ordered Si0.5Ge0.5 in No. 156
functional: PET-OMAD-S (machine-learned potential)
remark: without LO-TO splitting
top optical phonon: 476 cm-1
experiment: Si0.5Ge0.5 (diamond-type random alloy, Fd-3m): highest zone-centre phonon 490 cm⁻¹ (film, 300 K, Raman scattering)